Task: estimate the r2SCAN+U and HSE06 result for triclinic CaCrP2O7 (space group P-1).
Answer: highest polar longitudinal frequency 1229 cm-1

Task: estimate the r2SCAN result for monoclinic Zn2P2S7 (space group C2) (remark: signs depend on the cell's orientation).
Answer: Pockels coefficient (r12) 3.95 pm/V, Pockels coefficient (r61) 3.83 pm/V, Pockels coefficient (r32) -2.76 pm/V, Pockels coefficient (r43) -2.48 pm/V, Pockels coefficient (r63) -1.27 pm/V and Pockels coefficient (r22) 1.24 pm/V

Task: estimate the r2SCAN result for PbGaO(BO3) (space group Pnma) (at 300 K).
Answer: lattice thermal conductivity (a) 2.5 W/(m K), lattice thermal conductivity (b) 4.3 W/(m K) and lattice thermal conductivity (c) 3.1 W/(m K)

Task: estimate the HSE06 result for orthorhombic strontium titanium trioxide (space group Imma).
Answer: electronic permittivity 5.08, refractive index 2.25, birefringence 0.003, reflectance below the gap 0.149 and electronic polarisability 8.20 Å³ per formula unit
In the lab, SrTiO3 (Pm-3m) shows an electronic permittivity of 5.8 (powder, infrared reflectivity fit). In the lab, SrTiO3 (cubic, Pm-3m) shows a refractive index of 2.4082 (at 589 nm). In the lab, SrTiO3 (phase not stated) shows a size of the birefringence of 0.001 (single crystal, 99% 18O-substituted, ferroelectric, approximate low-temperature maximum, zero field, rotating analyzer).

Task: estimate the r2SCAN result for hexagonal Ho3CuSiS7 (space group P63).
Answer: vibrational free energy (50 K) 41 meV/atom, vibrational free energy (100 K) 38 meV/atom, vibrational free energy (200 K) 21 meV/atom, vibrational free energy (298 K) -4 meV/atom, vibrational free energy (600 K) -124 meV/atom and vibrational free energy (1000 K) -342 meV/atom

Task: estimate the r2SCAN result for monoclinic lithium strontium iron nitride LiSr2Fe2N3 (space group C2/c) (for T = 600 K).
Answer: frequency below which heat is carried in 100 nm grains (50%) 74 cm-1 and frequency below which heat is carried in 100 nm grains (90%) 175 cm-1

Q: What does HSE06 give for orthorhombic tungstia (space group P212121)?
A: The electronic permittivity is 4.92, the refractive index is 2.22, the birefringence is 0.252, the reflectance below the gap is 0.143 and the electronic polarisability is 7.19 Å³ per formula unit.
Experiment gives WO3 (P21/c) an electronic permittivity of 5 (300 K), a refractive index of 2.5 (single crystal, 298 K, mean of principal indices, modified Chaulnes method) and a size of the birefringence of 0.42 (single crystal, 298 K, maximum birefringence, modified Chaulnes method).

Q: What does r2SCAN give for monoclinic sodium zirconium fluoride Na5Zr2F13 (space group C2/m)?
A: The vibrational free energy (50 K) is 48 meV/atom, the vibrational free energy (100 K) is 45 meV/atom, the vibrational free energy (200 K) is 32 meV/atom, the vibrational free energy (298 K) is 10 meV/atom, the vibrational free energy (600 K) is -97 meV/atom and the vibrational free energy (1000 K) is -297 meV/atom.

Task: estimate the r2SCAN result for γ2-Mn5Al8 (space group R3m) (at 300 K).
Answer: median free path (heat carriers) 36 nm, median speed (heat carriers) 3.7 km/s and median lifetime (heat carriers) 8.5 ps

Task: estimate the r2SCAN+U result for Fe2(HPO3)3 (space group P63/m).
Answer: highest phonon frequency 2519 cm-1, mean phonon frequency 649 cm-1, Debye temperature of the mean phonon frequency 1244 K, widest phonon gap 1270 cm-1, zero point energy 120.6 meV/atom and isochoric specific heat at 298 K 0.701 J/(g K)

Task: estimate the r2SCAN result for cubic Laves phase LuIr2.
Answer: superconducting gap 0.046 meV, London penetration depth 86 nm, coherence length 940 nm, Sommerfeld coefficient with phonon enhancement 5.9 mJ/(K² mol of formula units), states of both spins at Fermi level 0.59 per eV per atom and plasma energy 2.7 eV

Task: estimate the r2SCAN+rVV10 result for Ba3AlS4Br (space group Pnma) (at 600 K).
Answer: cubic forces at classical thermal displacements percent of harmonic 27, four phonon percent of heat carrying phonons scattering 15 and tunnelling percent of conductivity 41

Task: estimate the r2SCAN result for Ba3Sc2O7 (space group I4/mmm).
Answer: computed band gap 0.00 eV

Q: What does r2SCAN give for trigonal zinc hafnium nitride ZnHfN2 (space group P3m1)?
A: The mean on site force constant (Zn) is 133 N/m, the mean on site force constant (Hf) is 297 N/m and the mean on site force constant (N) is 230 N/m.

Q: What does r2SCAN give for monoclinic B8O (space group Cm)?
A: The mean phonon frequency (B) is 752 cm-1 and the mean phonon frequency (O) is 645 cm-1.

Q: What does r2SCAN give for tetragonal B2AsP (space group I-42d) (remark: signs depend on the cell's orientation)?
A: The piezoelectric strain coefficient (d14) is 0.9 pC/N and the piezoelectric strain coefficient (d36) is 0.9 pC/N.